Crystal, Space group, Case, Functional, Remark, Result, experimental value
AgGe2As3, Cc, at 300 K, r2SCAN, "metallic, and in good metals electrons carry most of the heat; the lattice part leaves out scattering by electrons, so may be too high", lattice thermal conductivity 4.0 W/(m K); isotopically pure lattice thermal conductivity 4.0 W/(m K); lattice thermal conductivity in 100 nm grains 2.1 W/(m K); lattice thermal diffusivity 2.4 mm²/s; isochoric heat capacity 1.64 MJ/(m³ K); heat capacity weighted anharmonic linewidth percent of frequency 1.6, -
cesium magnesium antimonide (CsMgSb), P4/nmm, for T = 300 K, r2SCAN+rVV10, -, lattice thermal conductivity 2.4 W/(m K); isotopically pure lattice thermal conductivity 2.4 W/(m K); lattice thermal conductivity in 100 nm grains 1.6 W/(m K); lattice thermal diffusivity 2.1 mm²/s; isochoric heat capacity 1.12 MJ/(m³ K); heat capacity weighted anharmonic linewidth percent of frequency 1.5, -
SnFeSbO₆, P4₂nm, for T = 300 K, r2SCAN+U, -, lattice thermal conductivity 24 W/(m K); isotopically pure lattice thermal conductivity 24 W/(m K); lattice thermal conductivity in 100 nm grains 12 W/(m K); lattice thermal diffusivity 8.9 mm²/s; isochoric heat capacity 2.67 MJ/(m³ K); heat capacity weighted anharmonic linewidth percent of frequency 1.0, -
cesium strontium plutonium oxide (Cs₂SrPuO₆), Fm3̄m, for T = 300 K, r2SCAN, -, lattice thermal conductivity 3.1 W/(m K); isotopically pure lattice thermal conductivity 3.1 W/(m K); lattice thermal conductivity in 100 nm grains 2.3 W/(m K); lattice thermal diffusivity 1.6 mm²/s; isochoric heat capacity 1.95 MJ/(m³ K); heat capacity weighted anharmonic linewidth percent of frequency 3.9, -
rhombohedral lanthanum aluminate, -, for T = 300 K, r2SCAN, -, lattice thermal conductivity 9.9 W/(m K); isotopically pure lattice thermal conductivity 9.9 W/(m K); lattice thermal conductivity in 100 nm grains 8.5 W/(m K); lattice thermal diffusivity 3.5 mm²/s; isochoric heat capacity 2.85 MJ/(m³ K); heat capacity weighted anharmonic linewidth percent of frequency 2.1, thermal conductivity 9 W/(m K) (295 K)
6H-silicon carbide, -, for T = 300 K, r2SCAN, -, lattice thermal conductivity (a) 420 W/(m K); lattice thermal conductivity (b) 420 W/(m K); lattice thermal conductivity (c) 270 W/(m K), "thermal conductivity 490 W/(m K) (6H, single crystal, in the basal plane, 300 K, high purity), thermal conductivity 273 W/(m K) (6H, single crystal, along c, 300 K, semi-insulating)"
magnesium gallium aluminum sulfide (MgGaAlS₄), I4̄, for T = 300 K, r2SCAN, -, lattice thermal conductivity (a) 10 W/(m K); lattice thermal conductivity (b) 10 W/(m K); lattice thermal conductivity (c) 14 W/(m K), -
Ga₂EuSi₂O₈, P3̄, for T = 600 K, r2SCAN, -, lattice thermal conductivity (a) 1.5 W/(m K); lattice thermal conductivity (b) 1.5 W/(m K); lattice thermal conductivity (c) 1.2 W/(m K), -
intermetallic CaMgSn, P6̄2m, for T = 300 K, r2SCAN, -, lattice thermal conductivity (a) 3.2 W/(m K); lattice thermal conductivity (b) 3.2 W/(m K); lattice thermal conductivity (c) 3.8 W/(m K), -
barium tantalum molybdenum oxide (Ba₃Ta₂MoO₉), P3̄m1, for T = 600 K, r2SCAN+U, "metallic, and in good metals electrons carry most of the heat; the lattice part leaves out scattering by electrons, so may be too high", lattice thermal conductivity (a) 4.2 W/(m K); lattice thermal conductivity (b) 4.2 W/(m K); lattice thermal conductivity (c) 4.2 W/(m K), -
Ca3Mn2Si4O14, C2/c, at 300 K, r2SCAN+U, -, lattice thermal conductivity (a) 2.0 W/(m K); lattice thermal conductivity (b) 2.1 W/(m K); lattice thermal conductivity (c) 1.7 W/(m K), -
cesium carbide (CsC₁₀), Im3̄, for T = 600 K, r2SCAN, -, lattice thermal conductivity 0.96 W/(m K); isotopically pure lattice thermal conductivity 0.99 W/(m K); lattice thermal conductivity in 100 nm grains 0.89 W/(m K); lattice thermal diffusivity 0.41 mm²/s; isochoric heat capacity 2.33 MJ/(m³ K); heat capacity weighted anharmonic linewidth percent of frequency 1.2, -
BaS3, P21212, at 300 K, r2SCAN+rVV10, -, lattice thermal conductivity 0.97 W/(m K); isotopically pure lattice thermal conductivity 0.97 W/(m K); lattice thermal conductivity in 100 nm grains 0.79 W/(m K); lattice thermal diffusivity 0.68 mm²/s; isochoric heat capacity 1.43 MJ/(m³ K); heat capacity weighted anharmonic linewidth percent of frequency 5.2, -
PrV₂O₉I, Pbcm, for T = 300 K, r2SCAN, -, lattice thermal conductivity (a) 1.5 W/(m K); lattice thermal conductivity (b) 1.3 W/(m K); lattice thermal conductivity (c) 3.2 W/(m K), -
barium arsenide (BaAs), P6̄2m, for T = 300 K, r2SCAN+rVV10, -, lattice thermal conductivity (a) 2.3 W/(m K); lattice thermal conductivity (b) 2.3 W/(m K); lattice thermal conductivity (c) 2.2 W/(m K), -
HgLiPS₄, I4̄, for T = 300 K, r2SCAN, -, lattice thermal conductivity 0.77 W/(m K); isotopically pure lattice thermal conductivity 0.77 W/(m K); lattice thermal conductivity in 100 nm grains 0.58 W/(m K); lattice thermal diffusivity 0.51 mm²/s; isochoric heat capacity 1.50 MJ/(m³ K); heat capacity weighted anharmonic linewidth percent of frequency 5.5, -
strontium mercury oxide (SrHgO₂), R3̄m, for T = 300 K, r2SCAN, -, lattice thermal conductivity 12 W/(m K); isotopically pure lattice thermal conductivity 13 W/(m K); lattice thermal conductivity in 100 nm grains 6.5 W/(m K); lattice thermal diffusivity 7.1 mm²/s; isochoric heat capacity 1.76 MJ/(m³ K); heat capacity weighted anharmonic linewidth percent of frequency 2.3, -
rubidium iron sulfide (Rb₃FeS₃), P2₁/c, for T = 300 K, r2SCAN+rVV10, -, lattice thermal conductivity (a) 0.41 W/(m K); lattice thermal conductivity (b) 0.37 W/(m K); lattice thermal conductivity (c) 0.38 W/(m K), -
M-dysprosium tantalate, -, for T = 300 K, r2SCAN, -, lattice thermal conductivity (a) 6.8 W/(m K); lattice thermal conductivity (b) 4.4 W/(m K); lattice thermal conductivity (c) 6.6 W/(m K), -
nickel chromium titanium oxide (NiCr₂TiO₆), R3, for T = 300 K, r2SCAN+U, -, lattice thermal conductivity 20 W/(m K); isotopically pure lattice thermal conductivity 20 W/(m K); lattice thermal conductivity in 100 nm grains 10 W/(m K); lattice thermal diffusivity 6.6 mm²/s; isochoric heat capacity 3.06 MJ/(m³ K); heat capacity weighted anharmonic linewidth percent of frequency 0.97, -
lanthanum molybdenum oxide (La₇Mo₇O₃₀), R3̄, for T = 300 K, r2SCAN+U, -, lattice thermal conductivity 2.1 W/(m K); isotopically pure lattice thermal conductivity 2.1 W/(m K); lattice thermal conductivity in 100 nm grains 1.6 W/(m K); lattice thermal diffusivity 0.86 mm²/s; isochoric heat capacity 2.43 MJ/(m³ K); heat capacity weighted anharmonic linewidth percent of frequency 2.6, -
NaY(PO4)F, C2/m, at 300 K, r2SCAN, -, lattice thermal conductivity (a) 2.2 W/(m K); lattice thermal conductivity (b) 1.7 W/(m K); lattice thermal conductivity (c) 2.0 W/(m K), -
copper magnesium oxide (CuMgO₂), I4₁/amd, for T = 300 K, r2SCAN, -, lattice thermal conductivity (a) 26 W/(m K); lattice thermal conductivity (b) 26 W/(m K); lattice thermal conductivity (c) 9.4 W/(m K), -
BaSbO₂Cl, Cmcm, for T = 300 K, r2SCAN, -, lattice thermal conductivity (a) 3.0 W/(m K); lattice thermal conductivity (b) 1.8 W/(m K); lattice thermal conductivity (c) 7.3 W/(m K), -